DFT results

Within PW91, a substitutional tin impurity at the gallium site in Li2GaAlO4 (space group C222_1, No. 20) (1 out of 4) is found to have a calculated largest spacing between adjacent energy levels near the Fermi level of 2.613 eV and a calculated energy separation between the highest filled and lowest empty states of 0.000 eV.
In the lab, undoped NaNbO3 (Pbcm) shows a band gap of 3.48 eV. A substitutional phosphorus impurity at the oxygen site in rhombohedral sodium niobate (space group R3c, No. 161) (1 out of 18) was studied in r2SCAN+D3(BJ)-ATM, where its calculated largest spacing between adjacent energy levels near the Fermi level equals 0.504 eV and its calculated energy separation between the highest filled and lowest empty states equals 0.252 eV.
Experimentally, undoped LaVO4 (monoclinic monazite, P21/c) has a band gap of 3.5 eV (powder). N substituting for O in tetragonal LaVO4 (space group I41/amd) (4.17% N) was studied in LDA, where its calculated largest spacing between adjacent energy levels near the Fermi level equals 1.864 eV and its calculated energy separation between the highest filled and lowest empty states equals 0.198 eV.
Experimentally, undoped SiC (6H, P63mc) has a band gap of 3.02 eV (indirect). Within HSE06, In substituting for Si in SiC (space group I-4m2) (under -1.2% of biaxial strain in the (001) plane, 1 in 16) is found to have a calculated largest spacing between adjacent energy levels near the Fermi level of 1.825 eV and a calculated energy separation between the highest filled and lowest empty states of 0.000 eV.
As measured, undoped PbSe0.5Te0.5 (alloy, Fm-3m) has a band gap of 0.3 eV (300 K, optical gap). P substituting for Se in Pb2SeTe (space group P-1) (1 in 8) was studied in r2SCAN, where its calculated largest spacing between adjacent energy levels near the Fermi level equals 0.809 eV and its calculated energy separation between the highest filled and lowest empty states equals 0.000 eV.
Within HSEsol, HfZrSe4 (space group P-3m1, No. 164) (at a (0001) biaxial strain of +1.5%) is found to have a calculated largest spacing between adjacent energy levels near the Fermi level of 0.865 eV and a calculated energy separation between the highest filled and lowest empty states of 0.865 eV.
A neutral gallium-on-indium antisite defect in Sc2InGaO6 (space group R3, No. 146) (periodic cell with 40 atoms) was studied in HSE06, where its calculated largest spacing between adjacent energy levels near the Fermi level equals 4.589 eV and its calculated energy separation between the highest filled and lowest empty states equals 4.589 eV.
Within LDA, a substitutional oxygen impurity at the nitrogen site (site 5 of 5) in Sc3InAlN5 (space group R3m, No. 160) (20% O doping) is found to have a calculated largest spacing between adjacent energy levels near the Fermi level of 0.271 eV and a calculated energy separation between the highest filled and lowest empty states of 0.000 eV.
Within PBEsol, PbFe2SnO6 (space group R3, No. 146) (remark: doubtful) is found to have a calculated largest spacing between adjacent energy levels near the Fermi level of 0.366 eV and a calculated energy separation between the highest filled and lowest empty states of 0.366 eV.
In the lab, undoped PtS (P42/mmc) shows an optical gap of 0.8 eV (300 K, direct). Within PBE0, a substitutional iron impurity at the platinum site in cooperite (platinum(II) sulfide) (1 out of 16) is found to have a calculated largest spacing between adjacent energy levels near the Fermi level of 2.257 eV, a calculated energy separation between the highest filled and lowest empty states of 2.257 eV, a total spin magnetic moment of the cell of 2 μB and a maximum site-projected spin moment of 2.057 μB.
Within PBEsol, In2GaAlO6 (space group R3, No. 146) is found to have a calculated largest spacing between adjacent energy levels near the Fermi level of 2.130 eV and a calculated energy separation between the highest filled and lowest empty states of 2.130 eV.
When SnSeS (alloy, P-3m1) is measured, the band gap is 1.59 eV (nanostructure, diffuse reflectance). Within PBE, SnSeS (space group Imma, No. 74) is found to have a calculated largest spacing between adjacent energy levels near the Fermi level of 0.395 eV and a calculated energy separation between the highest filled and lowest empty states of 0.395 eV.
Within SCAN, a neutral interstitial hydrogen atom in Mg5Zn2O7 (space group P-1, No. 2) (periodic cell with 28 atoms) is found to have a calculated largest spacing between adjacent energy levels near the Fermi level of 3.036 eV and a calculated energy separation between the highest filled and lowest empty states of 0.000 eV.
Within HSEsol, the neutral sulfur vacancy in CZTS (Cu2ZnSnS4) (space group I-42m, No. 121) (periodic cell with 32 atoms) is found to have a calculated largest spacing between adjacent energy levels near the Fermi level of 1.017 eV and a calculated energy separation between the highest filled and lowest empty states of 1.017 eV.
As measured, InP (F-43m) has a band gap of 1.42 eV (Varshni fit to 0 K). Within PBE+D3(BJ), ZB indium phosphide is found to have a calculated largest spacing between adjacent energy levels near the Fermi level of 0.474 eV and a calculated energy separation between the highest filled and lowest empty states of 0.474 eV.
Within PBE, a neutral H interstitial in zinc-blende TiC (space group F-43m) (32-atom cell) is found to have a calculated largest spacing between adjacent energy levels near the Fermi level of 0.353 eV and a calculated energy separation between the highest filled and lowest empty states of 0.000 eV.